Simulation summary

formula	space group	system	theory	remark	result	experiment
CoNiCu2	Pmm2, no. 25	uniaxially strained by +1% along [001]	PBE	-	net magnetic moment μ 0.50 μB/atom	-
ordered Al0.625Ga0.375N	P-4, no. 81	-2.4% equibiaxial strain in (100)	PET-OMat-S (machine-learned potential)	-	V/N 10.8 Å3/atom	-
2H-SiC	-	uniaxially strained by -0.5% along [11-20]	EDIP (force field)	without LO-TO splitting	top zone-centre optical mode 1096 cm^-1	unstrained SiC (3-layer polytype, F-43m): highest zone-centre phonon 795 cm⁻¹ (Raman)
bcc Ca	-	-	PBE	-	V/N 42.1 Å3/atom	Ca (Fm-3m): volume 43.63 Å³/atom (299 K, diffraction)
Sn2CGe	Pmm2, no. 25	-	PBEsol	doubtful	avg. 1NN shell distance (Sn site) 2.640 Å	-
Ta2O5	Pmm2, no. 25	+3.6% equibiaxial strain in (001)	PBEsol	-	a-axis length 3.972 Å; b lattice parameter 7.574 Å; c-axis lattice parameter 6.070 Å; density 8.037 g/cm^3; mean nearest-neighbour distance 1.963 Å; shortest bond length from O to its first coordination sphere 1.922 Å	unstrained Ta2O5 (phase not stated): density 8.2 g/cm³ (given as specific gravity)
Zn3Pt3Si2	Pmmm, no. 47	at a pressure of 8 GPa	PBE	doubtful: the k-mesh, or the interpolation on it, may be too coarse	DOS near EF (about ±0.2 eV) 0.303 states/eV per atom	-
GaSc3O6	R-3, no. 148	-	PBE	-	static k value 18.7	-
GeBiSbTe4	-	two-dimensional structure, strained +0.5% along both in-plane axes	PBE	-	energy relative to the unstrained structure 0.314 meV/atom; avg. in-plane σ2D (tension > 0) 0.510 N/m	-
cubic LaAlO3	-	-	PBEsol	without LO-TO splitting	top zone-centre optical mode 672 cm^-1	-
HfNb2N3	I4/mmm, no. 139	uniaxially strained by -2% along [001]	PET-MAD-S 1.6 (machine-learned potential)	-	V/N 11.0 Å3/atom	-
In3Al3Sb3PAs2	Cm	at 2 GPa	PBE0	-	theoretical band-gap energy 1.48 eV	-
LaIn2N3	P-3m1, no. 164	P-3m1 chemical order, 17% hetero-pairs	PBEsol	-	ΔE relative to the P-3m1 ordered structure (33% unlike pairs) 36.05 meV/atom	-
dhcp Ag	-	initial space group P63/mmc	EAM (force field)	-	Hill-averaged shear modulus GH 36.59 GPa; Young's modulus E in the Hill approximation 98.21 GPa; structural energy difference ΔE relative to the fcc phase 0.17 meV/atom; Poisson's ratio (Voigt–Reuss–Hill average) 0.342; longitudinal sound velocity vl (polycrystalline) 3.816 km/s; isotropic aggregate VS 1.869 km/s	Ag (Fm-3m): shear modulus 30.3 GPa (293 K, isotropic aggregate), Young's modulus 75 GPa (293 K), transverse speed of sound 1.6 km/s (isotropic); Ag (fcc, Fm-3m): Poisson's ratio 0.37 (annealed); Ag (phase not stated): longitudinal speed of sound 3.65 km/s (bulk (plate) velocity)
Co2AlNi	P-6m2	-	PBE	-	density 7.251 g/cm^3; mean nearest-neighbour distance 2.479 Å; a-axis length 2.604 Å; c-axis lattice parameter 7.939 Å; ⟨d⟩ from the Al site to its 12 NNs 2.558 Å	-
NbSSe	P-3m1, no. 164	P-3m1 chemical order, 10% hetero-pairs	PBE+D3(BJ)	-	density 5.683 g/cm^3; mean nearest-neighbour distance 2.503 Å	-
In3P2As	Imm2, no. 44	-	PBEsol	-	V/N 26.3 Å3/atom	-
AgInSn2	P-6m2, no. 187	-	r²SCAN	doubtful	DOS near EF (about ±0.2 eV) 0.413 states/eV per atom	-
WMo2Si6	C222, no. 21	-	PBEsol	-	V/N 13.2 Å3/atom	-
Ge2Sc2Te5	P-3m1, no. 164	P-3m1 chemical order, 14% hetero-pairs	vdW-DF-cx	-	ΔEf -0.75 eV/atom	-
SnZnO2	P3m1, no. 156	-	B3LYP	-	theoretical band-gap energy 1.03 eV	-
TiGe	P63/mmc	-	PBEsol	doubtful	mean Fermi speed 3.241 10⁵ m/s	-
CsAgO	I4/mmm, no. 139	ε_biax = +2% in the (001) plane, all other strains zero	HSE06	-	theoretical direct gap Eg,dir 2.633 eV	-
ordered SnS0.5Se0.5	R-3m, no. 166	R-3m chemical order, 25% hetero-pairs	PBE	-	V/N 26.7 Å3/atom	-
RbKMg2F6	Fm-3m	-	HSE06@PBE	-	theoretical direct gap Eg,dir 9.131 eV	-
WCrSe4	P-6m2	+1.5% shear strain between [1-100] and [0001]	rev-vdW-DF2	-	energy relative to the unstrained structure 0.217 meV/atom; stress in shear 0.239 GPa	-
SiWO5	I4mm, no. 107	at a pressure of 6 GPa	HSE06@PBE	-	theoretical band-gap energy 3.51 eV	-
Na2LiTe3	Cmcm, no. 63	-	PBEsol	-	V/N 29.1 Å3/atom	-
CoCu2Al3	P4/mmm, no. 123	-	PBEsol	-	ΔEf -0.36 eV/atom	-
Fe6PtNi	P4/mmm, no. 123	+2% equibiaxial strain in (001)	optB88-vdW	-	net magnetic moment μ 2.12 μB/atom	-
PbFeO2	P4/mmm, no. 123	-	PBEsol	-	bulk modulus 122 GPa	-
PbI2	-	two-dimensional structure, strained +1% along both in-plane axes	PBE	-	lowest Γ-point phonon frequency excluding acoustic modes (imaginary reported as negative) 50.93 cm^-1	-